Calculated properties

PBEsol gives FePt2 [I4_1/amd, No. 141] (collinear AFM, moments changing sign from one (110) plane to the next) a V/N of 14 Å³ per atom. PET-MAD-S 1.6 (machine-learned potential) gives ZnAl2SnN4 [I-42m, No. 121] a B0 of 177 GPa. PBEsol+DMFT gives ordered NbBr3.5Cl0.5 [Cm, No. 8] a maximum PM-phase persistent d-shell moment of 0.000 μ_B and a largest equal-time local magnetic moment of any d shell of 1.572 μ_B. Hartree-Fock gives Pt2SnGeSe2 [P2_1, No. 4] ((001)-plane biaxial strain: -1.5%) a theoretical VBM–CBM gap of 6.1 eV. B1WC predicts that InGeP [P3m1, No. 156] has a theoretical minimum direct band gap of 0.663 eV and a median energy of optical transitions of 4.106 eV. rev-vdW-DF2 gives Mo2VSe2Te4 [P3m1] a net magnetization of 0.1 μ_B/atom. r2SCAN predicts that ZrRh6Al [P4/mmm, No. 123] ((001)-plane biaxial strain: +1%) has a theoretical VBM–CBM gap of 0.0 eV. PBEsol gives ordered GaAs0.75Sb0.25 [P-43m, No. 215] a Voigt–Reuss–Hill shear modulus of 37.70 GPa, a modulus of elasticity (Hill average) of 94.33 GPa, a C11 of 99.28 GPa, a C12 of 45.14 GPa, a C44 of 47.06 GPa and a Hill-averaged Poisson ratio of 0.251. rVV10 predicts that C16H6N4O4 [P21] (at 1.5 GPa) (remark: without LO-TO splitting) has a highest phonon wavenumber at q = 0 (without LO–TO splitting) of 3224 cm⁻¹. r2SCAN predicts that titanium monoxide [P-62m, No. 189] ((0001)-plane biaxial strain: -1.5%) has a theoretical VBM–CBM gap of 0.0 eV. r2SCAN+D3(BJ) gives C16Cl8N2 [P-1, No. 2] a lowest zone-center optical phonon frequency (negative if imaginary) of 32.04 cm⁻¹. sX-LDA predicts that Cs4SrCaMg2Bi4 [Fmm2, No. 42] has a theoretical VBM–CBM gap of 0.7 eV. r2SCAN predicts that FeAuBi4 [P2/m, No. 10] (remark: doubtful: it includes the strain energy of another functional's geometry) has an E_f of 0.2 eV atom⁻¹. PBEsol gives MnFe3Co2Ni2 [Amm2, No. 38] (under an applied pressure of 20 GPa) an a-axis length of 2.394 Å, a b of 9.580 Å, a lattice parameter c of 6.838 Å, a ρ_calc of 9.692 g/cc, an average nearest-neighbour interatomic distance of 2.369 Å and a minimum first-shell coordination distance d_min of Fe of 2.387 Å. rigid-ion Morse (force field) predicts that zinc silicate phase II (under uniaxial strain of -1% in the [001] direction) has a strain-induced change in total energy of 0.249 meV/atom and a tension-positive uniaxial stress of -0.720 GPa. r2SCAN predicts that Lu3ScGe4 [Cm, No. 8] ((010)-plane biaxial strain: +1%) has a V/N of 21 Å³ per atom. PBEsol gives Pt3Ir2Co5 [P3m1, No. 156] ((0001)-plane biaxial strain: +0.75%) a V/N of 13 Å³ per atom. SevenNet-l3i5 (machine-learned potential) gives Sr2Ni6Sn [C2/m] (+0.5% uniaxial strain along [100]) a V/N of 17 Å³ per atom. PET-MAD-S 1.6 (machine-learned potential) predicts that Pt10CdIn [Cmmm] (-0.8% biaxial strain in the (001) plane) has a V/N of 16 Å³ per atom. Experimentally, unstrained CdO (Fm-3m) has a volume of 12.94 Å³/atom (diffraction). revTPSS gives rock-salt cadmium oxide ((001)-plane biaxial strain: -1%) a V/N of 13 Å³ per atom. As measured, unstrained SrSnO3 (Pnma) has a band gap of 4.1 eV. HSE06 gives tetragonal strontium stannate ((001)-plane biaxial strain: +1.5%) a theoretical VBM–CBM gap of 3.2 eV. r2SCAN predicts that BaPtTeS6 [P312, No. 149] has an E_f of -0.6 eV atom⁻¹. LDA predicts that ZrTiFe2Ir2Si2 [P-4m2] has a DOS near EF (about ±0.2 eV) of 0.484 states/eV per atom. RPA@r2SCAN predicts that Ga3SiCP2N [Pm, No. 6] has an E_f of -0.3 eV atom⁻¹. Experiment gives unstrained BaSiO3 (P212121) a refractive index of 1.67. PBEsol gives high-temperature barium metasilicate ((001)-plane biaxial strain: -2.4%) a strong optical absorption onset E_onset at 10 μm⁻¹ of 6.069 eV, a reflectance R at λ = 589 nm of 8.582 %, an index of refraction n for 589 nm light of 1.829, an extinction coefficient κ (λ = 589 nm) of 0.000, an index of refraction n for 193 nm light of 2.358 and an extinction coefficient κ (λ = 193 nm) of 0.305. HISS predicts that CsCl-type PdAl (under uniaxial strain of +0.5% in the [111] direction) has a V/N of 14 Å³ per atom. PBEsol predicts that RbCrS2 [C2/c] has a largest on-site spin moment of 1.186 μ_B. r2SCAN gives Cu2CdSiS4 [Pmn21] (-0.75% biaxial strain in the (010) plane) a strain-induced change in total energy of 1.071 meV/atom and a mean in-plane stress σ∥ (positive = tensile) of -1.071 GPa. GW (G0W0 from r2SCAN) predicts that Ca2ScNbO6 [Fm-3m] has a theoretical VBM–CBM gap of 4.7 eV. EAM (force field) gives Fe3CoPt2Ni2 [Pmmm] (+0.75% uniaxial strain along [100]) a strain-induced change in total energy of 0.149 meV/atom and a tension-positive uniaxial stress of 0.539 GPa. PBEsol+DMFT gives CdFeC2O6 [R-3, No. 148] a maximum PM-phase persistent d-shell moment of 3.860 μ_B and a largest equal-time local magnetic moment of any d shell of 3.878 μ_B. LDA gives MgCd3STe3 [R3m, No. 160] a V/N of 31 Å³ per atom.